DFT results

Formula	Space group	Case	Theory	Remark	Result	measured
Ag2 Mg1 S1 Si1 Te3	Cm, No. 8	-	HSE06	-	hole mass (harmonic mean over directions) 0.540 m_e	-
Y3Co	Pnma	(100) surface, 3.4 Å film	MACE-MPA-0 (machine-learned potential)	-	surface energy 1.0 J/m2	-
Cr1 Ge1 V6	Pm3̄, No. 200	neutral Cr monovacancy (v_Cr), supercell of 32 atoms	r2SCAN	-	density of states within about 0.4 eV of the Fermi level 0.942 states/eV per atom	-
Ba1 Bi4 Ca1 Mn4	Pm, No. 6	-	HSE06	not the ground state; doubtful: it relaxed to a cell whose proportions differ from the given one's by over 8%	magnetic moment 2.0 μB/atom	-
Ag1 Ba4 Ge1(001) surface	C2/c, No. 15	thickness t = 12.3 Å	HSE06	-	theoretical band gap 0.0 eV	-
Cu1 La1 S3 Sr1	Cmcm, No. 63	-	PBEsol	-	onset of strong absorption (10 per μm) 2.788 eV; reflectance at 589 nm 26.20 %; refractive index at 589 nm 3.090; extinction coefficient at 589 nm 0.146; refractive index at 193 nm 2.191; extinction coefficient at 193 nm 1.719	-
PuNiC2	Amm2	-	TM	-	density of states within about 0.2 eV of the Fermi level 0.979 states/eV per atom; mean Fermi velocity 1.308 10⁵ m/s; spin polarisation near the Fermi level 70.36 %; largest spin moment on one atom 4.971 μB	-
Cd3Hg2Zn2S7	Cm	Ga substituting for Hg (site 1 of 2), 1 in 6	r2SCAN	-	substitution energy -0.8 eV	-
S2 Zr1(001) surface	Fd3̄m, No. 227	thickness t = 10.3 Å	HISS	-	ionization potential 6.9 eV	S2 Zr1 (P-3m1): ionisation energy = 6.9 eV (single crystal, (001) face, photoemission threshold)
Cu1 In1 Te2	I4̄2d, No. 122	-	HSEsol	-	theoretical widest gap near the Fermi level 1.067 eV; theoretical gap between filled and empty levels 1.067 eV	band gap = 1.0 eV
Cu4 P2 Sc1(112̄0) surface	R3̄m, No. 166	thickness t = 5.9 Å	HSEsol	-	theoretical band gap 0.0 eV	-
Bi1 Sc5 Te4	C2/m, No. 12	-	HSEsol	-	density of states within about 0.4 eV of the Fermi level 0.522 states/eV per atom	-